{"compound": "tetragonal CuIn2AsTe2", "space_group": "I-4m2, no. 119", "method": "M08-SO", "calculated smallest direct gap [eV]": 1.762}
{"compound": "rhombohedral SrAg4Sb2", "space_group": "R-3m, no. 166", "system": "uniaxially strained by +2% along [11-20]", "method": "DFT-PBEsol", "density of states within about 0.2 eV of the Fermi level [states/eV per atom]": 0.162, "energy relative to the unstrained cell [meV/atom]": 0.773, "uniaxial stress, positive in tension [GPa]": 0.810}
{"compound": "rhombohedral V2O3", "system": "+1% (11-20) biaxial strain", "method": "DFT-HSE06", "remark": "doubtful: it relaxed to a cell whose proportions differ from the given one's by over 8%", "largest spin moment on one atom [μB]": 1.671, "energy relative to the unstrained cell [meV/atom]": 2.196, "mean in-plane stress, positive in tension [GPa]": 3.469, "experiment": "unstrained V2O3 (R-3c): ordered moment = 1.2 μB (for V)"}
{"compound": "tetragonal AgScS2", "space_group": "I-42d, no. 122", "method": "DFT-r2SCAN", "volume [Å³ per atom]": 24.2}
{"compound": "rock-salt MgO", "system": "+1.5% shear deformation between [001] and [110]", "method": "DFT-r2SCAN", "lowest optical phonon at the zone centre (negative if imaginary) [cm⁻¹]": 398.1}
{"compound": "cubic MnAl", "space_group": "Pm-3m, no. 221", "system": "+1% (111) biaxial strain", "method": "DFT-PBEsol", "density of states within about 0.2 eV of the Fermi level [states/eV per atom]": 1.065, "mean Fermi velocity [10⁵ m/s]": 2.553, "spin polarisation near the Fermi level [%]": -82.78, "largest spin moment on one atom [μB]": 1.846, "energy relative to the unstrained cell [meV/atom]": 2.525, "mean in-plane stress, positive in tension [GPa]": 3.317, "experiment": "unstrained MnAl (τ, P4/mmm): ordered moment = 1.94 μB (for Mn)"}
{"compound": "GeCu2O4", "space_group": "Fddd", "method": "DFT (LDA)", "largest spin moment on one atom [μB]": 0.000, "experiment": "GeCu2O4 (I41/amd): ordered moment = 0.89 μB (for Cu, 2 K, neutron powder diffraction)"}
{"compound": "HfZr2S6", "space_group": "C2/m", "method": "PET-OMat-S+D3(BJ) (machine-learned potential)", "transverse speed of sound in a polycrystal [km/s]": 2.759, "elastic Debye temperature [K]": 326.3}
{"compound": "tetragonal AuCuSc2Te4", "space_group": "I-42m, no. 121", "method": "r2SCAN+SOC", "hole mass (harmonic mean over directions) [m_e]": 0.831}
{"compound": "tetragonal Ba2LuAgO4", "space_group": "P4/mmm, no. 123", "method": "MACE-MPA-0+D3(BJ) (machine-learned potential)", "lowest optical phonon at the zone centre (negative if imaginary) [cm⁻¹]": 49.94}
{"compound": "triclinic K3ZnF6", "space_group": "P-1, no. 2", "method": "DFT-r2SCAN", "remark": "doubtful: a missing or small moment may come from starting with too little spin, or none", "density of states within about 0.2 eV of the Fermi level [states/eV per atom]": 1.011}
{"compound": "tetragonal CsClF", "space_group": "I4/mmm, no. 139", "method": "DFT (LDA)", "mean electron effective mass [electron masses]": 2.01}